DFT results

AgZnIn4 (space group I422)
functional: r2SCAN, from the optical spectrum
plasma energy of the free electrons: 8.00 eV

Zn8Mg19N18 (space group I4/mmm, tetragonal)
functional: r²SCAN
shear modulus: 31 GPa
Young's modulus: 83 GPa

HfSi (hafnium monosilicide) (space group F-43m, cubic)
functional: HSE06+D3, of the electrons alone, at long wavelengths
birefringence: 0.000
refractive index: 4.193

La2PoTe3 (space group P-4m2, tetragonal)
functional: r2SCAN+rVV10
net magnetic moment: 0.00 μB/atom

Pd6ZrY (space group Fm-3m, cubic)
functional: r²SCAN
density: 10.30 g/cm³
energy above competing phases: 6 meV/atom
cohesive energy: 5.18 eV/atom
states at Fermi level: 0.14 per eV per atom

Ga2ZnGeP4 (space group I-42m, tetragonal), temperature: 300
functional: r²SCAN
lattice thermal conductivity in its best direction at 300 K by the Boltzmann equation in r2SCAN: 57.10 W/(m K)
mean lattice thermal conductivity with one isotope of each element at 300 K by the Boltzmann equation in r2SCAN: 61.08 W/(m K)
share of the heat-carrying phonons' scattering that is by four-phonon collisions at 300 K by the Boltzmann equation in r2SCAN: 9.8 %
free path beyond which half of the heat is carried at 300 K by the Boltzmann equation in r2SCAN: 607.1 nm
lattice thermal conductivity along a at 300 K by the Boltzmann equation in r2SCAN: 55.73 W/(m K)
lattice thermal conductivity along b at 300 K by the Boltzmann equation in r2SCAN: 55.73 W/(m K)

CeAl (space group Pm-3m)
functional: r²SCAN
volume: 25.6 Å³/atom

InBeAsTe (space group R3m, rhombohedral), (11-23)-oriented surface
functional: r2SCAN+rVV10
remark: may be polar
surface energy: 0.79 J/m2

defect chalcopyrite Al2HgS4, bands: hse06, direction: fastest, kelvin: 300, field: 100, length: 50
functional: ensemble Monte Carlo (on r2SCAN's valleys corrected by HSE06)
maximum drift velocity of electrons: 1.52 10⁷ cm/s
drift velocity of electrons at 100 kV/cm: 1.37 10⁷ cm/s
mean velocity of electrons over their first 50 nm at 100 kV/cm: 1.28 10⁷ cm/s

BaGe2As2 (space group P42mc, tetragonal)
functional: HSE06
volume: 26.8 Å³/atom
experiment: volume 26.26 Å³/atom (diffraction)

ordered Sn0.5Ge0.5Se0.5S0.5 (space group Pmc21, orthorhombic)
functional: r2SCAN+rVV10
calculated band gap: 1.10 eV

NiCo3Mn3Li2Ge3 (space group Imm2, orthorhombic)
functional: r²SCAN
calculated band gap: 0.00 eV